Calculated properties

PBEsol run on Cr2Ru3Rh3Zn4 in Pmmm, (1+1) SL finished: density of states within about 0.4 eV of the Fermi level = 0.917 states/eV per atom, spin polarisation near the Fermi level = 18.18 %, largest spin moment on one atom = 1.204 μB
LAK run on NaLiTiCrSe4 in P2, (2+2) SL (remark: doubtful) finished: density of states within about 0.4 eV of the Fermi level = 0.218 states/eV per atom
r²SCAN run on VRh in P4/mmm finished: density of states within about 0.4 eV of the Fermi level = 1.045 states/eV per atom
LDA run on MnCoSi in Pnma finished: density of states within about 0.4 eV of the Fermi level = 0.835 states/eV per atom, spin polarisation near the Fermi level = -10.60 %, largest spin moment on one atom = 2.611 μB; vs experiment: ordered moment = 2.2 μB (for Mn, roughly, in the non-collinear state)
MS0 run on Y3ZrIr4 in P4/mmm finished: density of states within about 0.4 eV of the Fermi level = 0.441 states/eV per atom
HSE06 run on Ru3P2 in P-3m1 finished: density of states within about 0.4 eV of the Fermi level = 0.360 states/eV per atom
SOGGA11 run on CoAlGe in P4/nmm finished: density of states within about 0.4 eV of the Fermi level = 0.531 states/eV per atom, spin polarisation near the Fermi level = 9.66 %, largest spin moment on one atom = 0.429 μB
LDA run on NiAuSn4 in P4/mmm finished: density of states within about 0.4 eV of the Fermi level = 0.461 states/eV per atom
r²SCAN run on UCo4Sn in F-43m finished: density of states within about 0.4 eV of the Fermi level = 1.203 states/eV per atom
SOGGA run on TiMgGa in P6_3/mmc finished: density of states within about 0.4 eV of the Fermi level = 0.665 states/eV per atom
PBEsol+U+SOC run on Y2CuInC in P4/mmm finished: density of states within about 0.4 eV of the Fermi level = 0.702 states/eV per atom
LDA run on argentic fluoride (AgF2) in Immm finished: density of states within about 0.4 eV of the Fermi level = 0.842 states/eV per atom
LDA run on Ti4ZnRh in P4/mmm, (1+1) SL finished: density of states within about 0.4 eV of the Fermi level = 0.768 states/eV per atom
r²SCAN run on YbPdPtPb in P4/mmm, (3+3) SL (remark: doubtful: two programs disagree under PBEsol) finished: density of states within about 0.4 eV of the Fermi level = 0.459 states/eV per atom
SOGGA11 run on BaPt2CuAgAu in Cccm, (1+1) SL finished: density of states within about 0.4 eV of the Fermi level = 0.391 states/eV per atom
rev-vdW-DF2 run on AgAuF4 in Pmmm, 1 + 1 superlattice finished: density of states within about 0.4 eV of the Fermi level = 0.488 states/eV per atom
r²SCAN run on Zr4CN2 in I-4m2 finished: density of states within about 0.4 eV of the Fermi level = 0.504 states/eV per atom
OFR2 run on CaCdGa3 in I-4m2 finished: density of states within about 0.4 eV of the Fermi level = 0.229 states/eV per atom
PBEsol run on Hf2NiCu3AlGa in P3m1, (3+3) SL finished: density of states within about 0.4 eV of the Fermi level = 0.442 states/eV per atom
r²SCAN run on FeSi2 in P4/mmm finished: density of states within about 0.4 eV of the Fermi level = 0.384 states/eV per atom
rev-vdW-DF2 run on HfZrTi2Te8 in P2/m, (1+1) SL finished: density of states within about 0.4 eV of the Fermi level = 0.450 states/eV per atom
r²SCAN run on VWBC in Pmm2, 2 + 2 superlattice finished: density of states within about 0.4 eV of the Fermi level = 0.437 states/eV per atom
r2SCAN+rVV10 run on Mo2IrCo in P4/mmm finished: density of states within about 0.4 eV of the Fermi level = 0.628 states/eV per atom
HSE06 run on SnSi2Ge2C in Pm, (1+1) SL finished: density of states within about 0.4 eV of the Fermi level = 0.072 states/eV per atom
PBEsol run on Zr3Ti3CN2 in P-31m, 2 + 2 superlattice finished: density of states within about 0.4 eV of the Fermi level = 0.839 states/eV per atom, spin polarisation near the Fermi level = -1.38 %, largest spin moment on one atom = 0.063 μB
LDA run on HfZrTi2N4 in P2/m finished: density of states within about 0.4 eV of the Fermi level = 0.396 states/eV per atom
SCAN run on LaRhBN in P4/nmm finished: density of states within about 0.4 eV of the Fermi level = 0.200 states/eV per atom
rMS-RPBEl run on Ta5VPd2 in P-4m2 finished: density of states within about 0.4 eV of the Fermi level = 0.920 states/eV per atom, spin polarisation near the Fermi level = 12.25 %, largest spin moment on one atom = 1.073 μB
vdW-DF3-opt1 run on Pt2B in P63/mmc finished: density of states within about 0.4 eV of the Fermi level = 0.515 states/eV per atom
WC run on FeNi2W in P4/mmm finished: density of states within about 0.4 eV of the Fermi level = 0.766 states/eV per atom
AM05 run on Zr2Si in P4/nmm finished: density of states within about 0.4 eV of the Fermi level = 0.720 states/eV per atom
r²SCAN run on CaFeRuNi3 in P6/mmm, (1+1) SL finished: density of states within about 0.4 eV of the Fermi level = 0.690 states/eV per atom, spin polarisation near the Fermi level = -36.39 %, largest spin moment on one atom = 3.070 μB